| Compound | Symmetry | Case | Functional | Remark | Volume [Å³ per atom] | experiment |
|---|---|---|---|---|---|---|
| yttrium scandium rhodium telluride (YScRh2Te2) | P-4m2 | - | r²SCAN | - | 22 | - |
| Co2VGeSi2 | P4/mmm | - | GGA-PBEsol | - | 12 | - |
| V-Nb compound V3Nb7 | C2/m | - | r²SCAN | - | 17 | - |
| Mo2WSi2C5 | R3m | - | r²SCAN | - | 12 | - |
| niobium dioxide | Pbca | - | GGA-PBEsol | - | 11 | NbO2 (I41/a): volume = 11.69 Å³/atom (diffraction) |
| titanium tin sulfide (Ti4SnS10) | C2/m | +1.2% biaxial strain in the (001) plane | rev-vdW-DF2 | - | 20 | - |
| Cd4OS3 | Pmn21 | +1.5% uniaxial strain along [100] | SevenNet-l3i5 (machine-learned potential) | - | 24 | - |
| HfSiSe | P4/nmm | +2% biaxial strain in the (100) plane | GGA-PBEsol | - | 18 | unstrained HfSiSe (P4/nmm): volume = 18.27 Å³/atom (diffraction) |
| WIr2Co | Ama2 | - | HSE12s | doubtful | 14 | - |
| U-Co compound UCo3 | R-3m | +1.5% biaxial strain in the (0001) plane | CHGNet 0.3.0 (machine-learned potential) | - | 14 | - |
| Ti5Ga | Cmmm | - | GGA-PBEsol | - | 16 | - |
| ordered Ni5Sn0.5Si0.5Se2 | Cmmm | -0.8% uniaxial strain along [001] | r2SCAN+rVV10 | - | 15 | - |
| ordered Mg0.25Cd0.5Zn0.25Te | R3m | R3m order with 30% unlike pairs | r²SCAN | - | 33 | - |
| ZrCaN2O8 | P-3 | - | GGA-PBEsol | - | 11 | - |
| Nb-Mo compound NbMo8 | I4/mmm | +1% biaxial strain in the (001) plane | MACE-MPA-0 (machine-learned potential) | - | 16 | - |
| In3PBi2 | P4/mmm | - | HISS | - | 26 | - |